According to DFT (r2SCAN), a (1 0 0)-oriented ordered Cd0.6Hg0.4Se0.2Te0.8 surface [Imm2, #44] (4.6 Å thin film) has a theoretical direct gap E_g,dir of 1.765 eV.
According to hybrid DFT (HSE06), a (0 1 0)-oriented ZnCu2SiO4 surface [C2/m, #12] (4.2 Å thin film) has a theoretical direct gap E_g,dir of 1.663 eV.
At the DFT (r2SCAN) level, the (11-20) surface of NaGeP [P63mc] (5.4 Å film) shows a theoretical direct gap E_g,dir of 1.520 eV.
According to DFT (PBEsol), a (1 0 0)-oriented ordered In0.8Ga0.2P0.8As0.2 surface [Imm2, #44] (8.2 Å thin film) has a theoretical direct gap E_g,dir of 1.080 eV.
According to HISS, ordered Ga0.25Al0.75As0.75Sb0.25 [P3m1, #156] has a theoretical direct gap E_g,dir of 1.174 eV and a hole eff. mass (directional harmonic avg.) of 0.266 mₑ.
At the HSEsol level, a (1 1 0)-oriented NbScO4 surface [C2/c, #15] (9.0 Å thin film) shows a theoretical direct gap E_g,dir of 4.695 eV. When NbScO4 (P2/c) is measured, the optical gap is 4.8 eV (from a fit with excitons, not a Tauc plot, at room temperature, by diffuse reflectance, on a powder).
According to r2SCAN+SOC, a (1 1 0)-oriented half-Heusler PbPtHf surface [F-43m, #216] (4.5 Å thin film) (remark: doubtful: the gap is so narrow that the bands may be crossed or inverted) has a theoretical direct gap E_g,dir of 0.277 eV.
According to hybrid DFT (HSE06), a (1 0 0)-oriented MgSrGe surface [Pnma, #62] (7.8 Å thin film) has a theoretical direct gap E_g,dir of 0.229 eV.